formula, space group, method, result, measured
inverse spinel NiFe₂O₄, Imma, r2SCANh, Ni spin moment 1.64 Bohr magnetons; Fe spin moment 3.94 Bohr magnetons, "NiFe2O4 (Fd-3m): ordered moment 2.22 μB (for Ni, octahedral site, neutron diffraction); NiFe2O4 (inverse spinel, Fd-3m): ordered moment 4.73 μB (for Fe, octahedral B site, neutron diffraction)"
Heusler Ni₂VGa, -, B3LYP, Ni spin moment 0.07 Bohr magnetons; V spin moment 0.41 Bohr magnetons, -
cubic Ni₂TiAl, Fm3̄m, BEEF-vdW, Ni spin moment 0.00 Bohr magnetons, -
orthorhombic LaNi₁₂B₆, Cmc2₁, HSE06, Ni spin moment 0.55 Bohr magnetons, -
Ni, -, MS2, Ni spin moment 0.86 Bohr magnetons, "ordered moment 0.62 μB (for Ni, neutron scattering)"
CdCl2-type NiCl₂, -, vdW-DF3-opt2, Ni spin moment 1.44 Bohr magnetons, ordered moment 2.11 μB (for Ni)
pyrite-type NiSe₂, -, AM05, Ni spin moment 0.00 Bohr magnetons, -
pyrite-type NiS2, Pa-3, BLYP, Ni spin moment 0.85 Bohr magnetons, "ordered moment 1.2 μB (for Ni, at 1.5 K, by neutron diffraction, on a powder)"